We ran DFT-LDA on Na5BrI4 (100) in I4/mmm (9.0-Å-thick slab) and found that its IP is 5.8 eV.
We ran r2SCAN+SOC on CaScCu2Ge2 (11-20) in P-3m1 (4.2-Å-thick slab) (remark: doubtful: it includes the strain energy of another functional's geometry) and found that its γ_surf is 1.3 J m⁻².
We ran optPBE-vdW on a (110) film of Pd4AuCu (about 12 Å thick, with Li for the outermost Au) and found that its density of states within about 0.2 eV of the Fermi energy is 1.265 states/eV per atom.
When a nanosheet of HfPt2S2Se4 in C2/m (2 ML) is calculated with rVV10 (remark: doubtful: the cells may differ in a second way, such as a distortion that only some of them made, so their differences needn't come from the stated change), the calculated lowest direct bandgap is 0.981 eV.
We ran mBEEF on an Au-for-Ru substitution in RuSn2 in I4/mcm (substitution level 1/8) (remark: doubtful: it includes the strain energy of another functional's geometry) and found that its substitution energy E_sub is -0.1 eV.
We ran GAM on V3W3Cr2 (010) in Immm (8.5-Å-thick slab) (remark: doubtful) and found that its density of states within about 0.2 eV of the Fermi energy is 0.865 states/eV per atom.
When NaRuBi2O6 in P21/c is calculated with GGA-PBEsol (remark: not the ground state), the calculated energy band gap is 0.0 eV.
We ran r2SCAN+D3(BJ) on NbW2S3Te2Se in Cm and found that its formation enthalpy is -0.7 eV per atom.
We ran r2SCAN+rVV10 on Co substituting for Ru in RuNi7 in Fm-3m (1 in 4) and found that its substitution energy E_sub is -0.5 eV.
We ran r²SCAN on the (110) surface of Ba2MgSeO6 in Fm-3m (11.2 Å film) and found that its IP is 5.7 eV.
We ran r²SCAN on the (110) surface of Mg5AgIn4 in P4/mmm (6.9 Å film) and found that its γ_surf is 0.7 J m⁻².
We ran r²SCAN on a nanosheet of HfTaS3Se in Pm (2 ML) (remark: doubtful) and found that its E_vac − EF is 5.2 eV.
When a Mn-for-As substitution in NbAs (niobium monoarsenide) in I41md (substitution level 1/18) is calculated with r²SCAN (remark: doubtful), the substitution energy E_sub is 4.0 eV.
When a neutral Ni-on-Al antisite (8-fold site) in PtNi6AgAl8 in Cmmm (32-atom cell) is calculated with HSE, the density of states within about 0.4 eV of the Fermi energy is 0.314 states/eV per atom.
When the (110) surface of HgZnO2 in I-42d (3.5 Å film) is calculated with GGA-PBEsol, the γ_surf is 0.5 J m⁻².
We ran optB86b-vdW on In2Ga5As2Sb5 in Imm2 and found that its calculated E_LUMO − E_HOMO is 0.000 eV.
When CrCo3 (100) in I4/mmm (3.5-Å-thick slab) is calculated with GGA-PBEsol, the density of states within about 0.2 eV of the Fermi energy is 1.853 states/eV per atom, the spin polarization near the Fermi level is 10.95 % and the maximum spin magnetic moment on a single atom is 3.150 μ_B.
When a neutral Ti-on-Ni antisite in BaTiNiP2 in I-4m2 (25-atom supercell) is calculated with r²SCAN, the average outward displacement of the defect's nearest neighbors is 0.099 Å and the max. displacement of host atoms is 0.102 Å.
When a (10-10) slab of K2AlF6 (around 10 Å in thickness, indices relative to the ordered structure's axes, outermost K exchanged for Rb) is calculated with HSE12, the E_vac − EF is 8.4 eV.
We ran SOGGA on neutral O at an interstitial site in SrAl2S4 (strontium thioaluminate) in Cccm (28-atom supercell) and found that its calculated largest spacing between adjacent energy levels near the Fermi level is 2.958 eV and its calculated E_LUMO − E_HOMO is 2.958 eV.
Measurements on Mo2C (Pbcn) find a = 4.731 Å (powder XRD, on the paper's own axes). When Mo2C (molybdenum hemicarbide) in Pbcn is calculated with r²SCAN, the lattice parameter a is 4.731 Å, the b-axis lattice constant is 6.056 Å and the length of lattice vector c is 5.214 Å.
When La3IrPd2Sn3 in P-62m is calculated with r²SCAN, the density of states within about 0.2 eV of the Fermi energy is 0.391 states/eV per atom.
We ran PBE0 on Y substituting for La in monoclinic LaTaO4 in P21/c (25% Y) and found that its calculated largest spacing between adjacent energy levels near the Fermi level is 5.848 eV and its calculated E_LUMO − E_HOMO is 5.848 eV.
When Nb2CuCS2 (11-20) in P3m1 (10.0-Å-thick slab) is calculated with r²SCAN (remark: doubtful: it includes the strain energy of another functional's geometry), the γ_surf is 1.4 J m⁻².
In experiments on bulk SnS2 (CdI2 type, P-3m1), the band gap is 2.22 eV (single crystal, 300 K, indirect, allowed transitions, optical absorption). We ran sX-LDA on the (110) surface of SnS2 in I-42d (8.1 Å film) and found that its calculated energy band gap is 2.3 eV.
When Mg2Pd4Pt2B in I4/mmm is calculated with PET-OMat-S (machine-learned potential), the mean atomic volume is 15 A^3/atom.
We ran PBEsol+D3(BJ) on a neutral missing Cu atom (8-fold site) in AgCu2Al in P4mm (32-atom cell, chemical potentials of the pure elements) (remark: doubtful: it includes the strain energy of another functional's geometry) and found that its ΔEf is 1.2 eV.
In experiments on Ba2SiSe4 (P21/m), a = 9.18, b = 7.03, c = 6.87 Å (on the paper's own axes) and the density is 4.9 g/cm³ (monoclinic, calculated from X-ray cell). We ran HSE on Ba2SiSe4 in P21/m and found that its lattice parameter a is 6.991 Å, its b-axis lattice constant is 7.068 Å, its length of lattice vector c is 9.220 Å, its crystal density is 4.756 g/cm3, its avg. NN distance rNN is 2.549 Å and its conventional unit-cell parameter β is 108.5 deg.
When Ti4MnIr in P4/mmm is calculated with GGA-PBEsol, the net magnetization is 0.0 μB/atom.
We ran HISS on BeZn8Te9 in R3m (well-separated dopants) and found that its calculated largest spacing between adjacent energy levels near the Fermi level is 2.778 eV and its calculated E_LUMO − E_HOMO is 2.778 eV.
We ran GGA-PBEsol on Zr5In3 (110) in Fmmm (7.6-Å-thick slab) and found that its E_vac − EF is 4.2 eV.
When a (001)-oriented surface of BiNbO4 (bismuth orthoniobate) in I41/a (8.4-Å-thick slab) is calculated with r²SCAN, the CBM depth below vacuum is 4.2 eV.